DFT results

According to GGA-PBEsol, orthorhombic CdSeO$_3$ (Pnma) (+2.4% biaxial strain parallel to (010), zero out-of-plane strain) has a strain energy per atom of 8.162 meV per atom and an average in-plane normal stress (+ tensile, − compressive) of 4.032 GPa. According to GGA-PBEsol, oxyvanite (V$_3$O$_5$) (biaxially strained by -1% in the (001) plane) has a density of states within about 0.4 eV of the Fermi energy of 0.652 states/eV per atom, a spin polarization near the Fermi level of 73.17 %, a maximum atom-resolved spin moment of 1.595 μB, a strain energy per atom of 2.013 meV per atom and an average in-plane normal stress (+ tensile, − compressive) of -2.507 GPa. As measured, unstrained V3O5 (P2/c) has an ordered moment of 1.05 μB (for V, 1.5 K, neutron powder diffraction). At the r²SCAN level, tetragonal CdTl$_2$GeTe$_4$ (I$\bar{4}$2m) (+2% axial strain in the [001] direction) shows a lowest optical phonon frequency at Γ (imaginary shown as negative) of 21.39 cm^-1. According to GGA-PBE, rock-salt TaC (remark: without LO-TO splitting) has a highest-frequency Γ mode without LO–TO splitting of 549 cm^-1.